compound	symmetry	system	functional	vt (polycrystal) [km s⁻¹]	Debye temperature from elastic wave velocities [K]	measured
ordered NaI0.75Br0.25	Pm-3m	-	LDA	1.696	182.8	-
WZ indium monophosphide	-	-	PBEsol	2.588	292.6	InP (F-43m): Debye temperature = 321 K; InP (zincblende, F-43m): transverse speed of sound = 3.103 km/s (300 K, one of two shear modes)
Fe2SeS3	Pm	-	PBEsol	4.666	639.5	-
TiNb2B6	R-3m	-	PET-OMAD-S (machine-learned potential)	5.771	912.8	-
ordered Ta0.5Nb0.5	Pm-3m	-	PBE	1.991	254.3	Ta0.5Nb0.5 (alloy, Im-3m): Debye temperature = 260 K (calorimetric, low-temperature specific heat)
Al6PN5	P31m	-	PET-OMAD-S (machine-learned potential)	5.475	797.8	-
alpha-germanium(II) telluride	-	+1.6% isotropic strain within the (0001) plane	PBEsol	1.922	213.0	unstrained GeTe (rhombohedral, R3m): transverse speed of sound = 1.959 km/s (ceramic, 300 K, ultrasonic flaw detector); unstrained GeTe (trigonal, distorted NaCl, R3m): Debye temperature = 205 K (calorimetric, 3-D Debye fit to heat capacity, 50 K to room temperature)
Sr4H4BrCl3	I4mm	-	PET-OMAD-S (machine-learned potential)	2.502	308.3	-
Al2Cu	Immm	-	PBEsol	2.653	367.3	Al2Cu (I4/mcm): Debye temperature = 402 K (single crystal, from elastic constants, pulse-echo-overlap elastic constants at 4.2 K)
ordered ScAs0.75P0.25	Pm-3m	-	PBEsol	3.567	438.5	-
Mg4AgAu3Sb4	P-43m	-	PET-OMAD-S (machine-learned potential)	1.605	190.7	-
Ba3SrN2Br2	Pm	-	PET-OMAD-S (machine-learned potential)	1.975	217.6	-
Al3P2As	P3m1	-	PBEsol	3.921	469.2	-
ordered ZnTe0.25Se0.75	P-43m	-	PET-OMAD-S (machine-learned potential)	2.212	256.0	-
GaBP2	P3m1	-	PBE	4.651	604.7	-
ordered Ga0.5Al0.5N	P4/mmm	-2.4% isotropic strain within the (001) plane	PBEsol	5.805	930.6	-
ordered Ba0.75Sr0.25	Fm-3m	-	PET-OMAD-S (machine-learned potential)	1.199	103.5	-
BaMg2BiAs	C2/m	-	PET-OMAD-S (machine-learned potential)	2.253	239.4	-
YLu3Ni4Sb4	P-43m	-	PBEsol	2.671	325.3	-
ordered Sc0.5Al0.5N	P-4m2	-2.4% isotropic strain within the (001) plane	PBEsol	3.734	547.8	-
YAlN2	P3m1	+3% isotropic strain within the (0001) plane	PBEsol	3.226	443.4	-
ordered NaI0.5Br0.5	P4/mmm	-	PET-OMAD-S (machine-learned potential)	1.697	181.4	-
CaGe	Cmcm	-	PBEsol	3.074	350.4	-
NaInO2 (sodium indate)	R-3m	+2.4% isotropic strain within the (0001) plane	PBEsol	3.125	440.9	-
LaSc3P4	Pm-3m	-	PBEsol	3.722	449.2	-
beta-cristobalite silicon(IV) oxide	I-42d	-	PBEsol	3.572	465.6	SiO2 (amorphous): transverse speed of sound = 3.76 km/s; SiO2 (quartz, P3121): Debye temperature = 570 K (298 K, from elastic constants, from room-temperature elastic constants)
GaAl2P2As	I-4m2	-	PBEsol	3.648	436.8	-
ZnSiN2	R3m	-4.5% biaxial strain in the (0001) plane	PBEsol	4.362	680.8	-
TaMo2B6	R-3m	-	PBEsol	4.423	709.3	-
ScTi2B6	R-3m	-	PET-OMAD-S (machine-learned potential)	7.211	1136	-
TiRu	R-3m	-	PBEsol	3.628	498.7	-
ZrTa2B6	R-3m	-	PBE	4.627	717.4	-